Computed values

| Crystal | Space group | Functional | Remark | Result | observed |
|---|---|---|---|---|---|
| MAX-phase V2GeC | - | LAK | - | a 3.023 Å; length of lattice vector c 12.140 Å | a = 3, c = 12.25 Å (MAX phase) |
| Mn3B4 | Immm, #71 | RPBE | - | a 2.968 Å; b 3.013 Å; length of lattice vector c 12.752 Å | a = 2.96, b = 3.032, c = 12.86 Å (diffraction, on the paper's own axes) |
| ErBiW2O9 | Pnma | rev-vdW-DF2 | - | a 32.030 Å; b 5.654 Å; length of lattice vector c 3.931 Å | a = 32.112, b = 5.64, c = 3.958 Å (293 K, diffraction, on the paper's own axes) |
| MnV2O4 | Fd-3m | DFT-PBEsol | - | a 8.337 Å | a = 8.522 Å (cubic spinel, 298 K) |
| cubanite (Fe2CuS3) | - | PBE+D3 | D3 may have made this false | a 6.159 Å; b 10.725 Å; length of lattice vector c 6.205 Å | a = 6.459, b = 11.104, c = 6.22 Å (orthorhombic cubanite, single crystal, 300 K, Pcmn setting, single-crystal X-ray diffraction, on the paper's own axes) |
| Sr(OH)2 | Pnma | PBE0 | - | a 9.962 Å; b 3.929 Å; length of lattice vector c 6.049 Å | - |
| spinel Cr2CdSe4 | Fd-3m, #227 | RPBE | - | a 10.992 Å | a = 10.75 Å (spinel, 298 K) |
| Rb2TeI6 | Fm-3m | HSE06+D3 | - | a 11.378 Å | - |
| LuCd4O10B3 | Cm, #8 | DFT-HSE06 | - | a 7.923 Å; b 15.750 Å; length of lattice vector c 3.460 Å; interaxial angle β 99.99 deg | - |
| α-Pt2Si | - | r²SCAN+rVV10 | - | a 3.936 Å; length of lattice vector c 5.928 Å | a = 3.948, c = 5.963 Å (diffraction) |
| BiPdGd | F-43m, #216 | rev-vdW-DF2 | - | a 6.726 Å | a = 6.691 Å (300 K, powder X-ray diffraction) |
| Heusler GaMnRu2 | - | r²SCAN+D3 | - | a 5.934 Å | a = 5.992 Å (L21, 298 K) |